DFT results

compound, space group, case, functional, result, experiment
Al6Ni5Pd, "C2/m, no. 12", +0.75% biaxial strain in the (010) plane, PBE, density of states within about 0.4 eV of the Fermi level 0.413 states/eV per atom, -
LiTaO3, Amm2, -, SevenNet-l3i5 (machine-learned potential), formation energy -2.6 eV/atom, "LiTaO3 (rhombohedral, R3c): formation enthalpy = -1416 kJ/mol (powder, 298 K, oxide melt solution calorimetry with thermochemical cycle)"